Within DFT-PBEsol, Mn6GaSn (P-6m2) (-0.8% uniaxial strain along [0001]) is found to have an atomic volume of 12 Å³/atom.

Within MACE-MPA-0 (machine-learned potential), tetragonal Sr2HfMnO6 (P4/mmm) (remark: not the ground state) is found to have an atomic volume of 13 Å³/atom.

orthorhombic Ho3Mn2O7 (Cmcm) was studied in PBE+U, where its atomic volume equals 13 Å³/atom.

Sc7InN8 (C2/m) was studied in PET-OMat-S (machine-learned potential), where its atomic volume equals 12 Å³/atom.

trigonal InGa3Te4 (P3m1) ((0001) plane strained biaxially by +1%) was studied in DFT (LDA), where its atomic volume equals 31 Å³/atom.

Within DFT-PBE, trigonal Y2CdSe4 (P3m1) (P = 1 GPa) is found to have an atomic volume of 33 Å³/atom.

Within SCAN, hexagonal LiB (P6_3/mmc) is found to have an atomic volume of 11 Å³/atom.

monoclinic HfZr2TaSe8 (P2/m) was studied in PBE+D3(BJ), where its atomic volume equals 23 Å³/atom.

tetragonal In4GaPAs4 (I4mm) was studied in DFT-PBE, where its atomic volume equals 23 Å³/atom.

Within DFT-PBEsol, VSi (Fm-3m) is found to have an atomic volume of 14 Å³/atom.

Within PET-OMAD-S (machine-learned potential), orthorhombic SnSi3CGe3 (Pmm2) is found to have an atomic volume of 20 Å³/atom.

Within DFT-PBE, orthorhombic Hf2TiMoSi4 (Pmmm) (P = 8 GPa) is found to have an atomic volume of 15 Å³/atom.

Ge2Si3 (R3m) (+2% biaxial strain in the (0001) plane) was studied in GFN1-xTB (tight binding), where its atomic volume equals 23 Å³/atom.

tetragonal ZrNbCN (P4mm) was studied in DFT-r2SCAN, where its atomic volume equals 12 Å³/atom.

Within SevenNet-l3i5 (machine-learned potential), tetragonal CsO2 is found to have an atomic volume of 24 Å³/atom. Measurements on it find a volume of 24.55 Å³/atom (diffraction).

tetragonal Sr2TiPbO6 (P4/mmm) was studied in DFT-PBEsol, where its atomic volume equals 13 Å³/atom.